{"formula": "orthorhombic Sr2Nb2O7 (strontium pyroniobate)", "sg": "Cmc21, orthorhombic", "xc": "PBE0", "cell volume per atom [A^3/atom]": 14, "observed": "volume = 13.58 Å³/atom (diffraction)"}
{"formula": "tetragonal Ag1 Hf1", "sg": "P4/nmm, tetragonal", "xc": "vdW-DF-cx", "cell volume per atom [A^3/atom]": 19}
{"formula": "cubic CaTiO3", "sg": "Pm-3m", "xc": "DFT (r2SCAN)", "cell volume per atom [A^3/atom]": 11, "observed": "CaTiO3 (Pnma): volume = 11.17 Å³/atom (diffraction)"}
{"formula": "cubic ReSi (rhenium monosilicide)", "sg": "P213, cubic", "xc": "PET-OMat (a learned potential that was trained on PBE), at its own relaxed structure and not DFT's", "cell volume per atom [A^3/atom]": 14, "observed": "volume = 13.61 Å³/atom (diffraction)"}
{"formula": "L21 Ni2ZrAl", "xc": "DFT (r2SCAN)", "cell volume per atom [A^3/atom]": 14}
{"formula": "cubic Cu3 Li1 S4 Ti1", "sg": "P-43m, cubic", "xc": "HSEsol", "cell volume per atom [A^3/atom]": 18}
{"formula": "α-germanium", "xc": "HSE06+D3", "cell volume per atom [A^3/atom]": 22, "observed": "volume = 22.64 Å³/atom (298 K, diffraction)"}
{"formula": "tetragonal Au1 Hf1", "sg": "P4/nmm, tetragonal", "xc": "hybrid DFT (HSE06)", "cell volume per atom [A^3/atom]": 19}
{"formula": "KEuPSe4", "sg": "P21/m", "xc": "DFT (PBEsol)", "cell volume per atom [A^3/atom]": 28, "observed": "volume = 29.30 Å³/atom (173 K, diffraction)"}
{"formula": "L12 ZrRh3", "xc": "MS2", "cell volume per atom [A^3/atom]": 15, "observed": "volume = 15.06 Å³/atom (diffraction)"}
{"formula": "Nb", "sg": "Im-3m", "xc": "PBEsol, at 300 K with vibrations, on the crystal relaxed again in that", "cell volume per atom [A^3/atom]": 18, "observed": "volume = 18.56 Å³/atom (diffraction)"}
{"formula": "rock-salt chromium nitride", "sg": "Fm-3m, cubic", "xc": "PET-OMATPES (a learned potential that was trained on r²SCAN), at its own relaxed structure and not DFT's", "cell volume per atom [A^3/atom]": 9, "observed": "volume = 8.92 Å³/atom (diffraction)"}
{"formula": "tetragonal sodium thiophosphate", "xc": "LAK", "cell volume per atom [A^3/atom]": 21, "observed": "volume = 21.44 Å³/atom (300 K, diffraction)"}
{"formula": "orthorhombic Se4 Sn2 Sr1", "sg": "Fdd2, orthorhombic", "xc": "r²SCAN+D3", "remark": "it relaxed far from the starting structure", "cell volume per atom [A^3/atom]": 30, "observed": "volume = 28.99 Å³/atom (293 K, diffraction)"}
{"formula": "antifluorite lithium selenide", "sg": "Fm-3m, cubic", "xc": "PBE0", "cell volume per atom [A^3/atom]": 18, "observed": "volume = 18.05 Å³/atom (diffraction)"}
{"formula": "ε-tellurium tetraiodide", "xc": "DFT (PBE)", "cell volume per atom [A^3/atom]": 51}
{"formula": "Co3O4", "sg": "Fd-3m", "xc": "PBE+U", "cell volume per atom [A^3/atom]": 10, "observed": "volume = 9.37 Å³/atom (diffraction)"}
{"formula": "Ba3Zr2S7", "sg": "P42/mnm", "xc": "MS2", "cell volume per atom [A^3/atom]": 27, "observed": "volume = 26.32 Å³/atom (153 K, diffraction)"}
{"formula": "tetragonal CaC2 (calcium carbide)", "sg": "I4/mmm, tetragonal", "xc": "PET-MAD (a learned potential that was trained on r²SCAN), at its own relaxed structure and not DFT's", "cell volume per atom [A^3/atom]": 16, "observed": "CaC2 (P-1): volume = 16.32 Å³/atom (diffraction)"}
{"formula": "β-ferrous sulfate", "xc": "LAK", "cell volume per atom [A^3/atom]": 12, "observed": "volume = 11.81 Å³/atom (293 K, diffraction)"}
{"formula": "D0a NbNi3", "xc": "r²SCAN+rVV10", "cell volume per atom [A^3/atom]": 12, "observed": "volume = 12.32 Å³/atom (diffraction)"}
{"formula": "chalcostibite copper antimony disulfide", "xc": "DFT (PBE)", "cell volume per atom [A^3/atom]": 21, "observed": "volume = 20.70 Å³/atom (diffraction)"}
{"formula": "β-silver iodide", "xc": "revPBE", "cell volume per atom [A^3/atom]": 38, "observed": "volume = 34.03 Å³/atom (diffraction)"}
{"formula": "C16 Zr2Ni", "sg": "I4/mcm, tetragonal", "xc": "DFT (r2SCAN)", "cell volume per atom [A^3/atom]": 18, "observed": "volume = 18.32 Å³/atom (diffraction)"}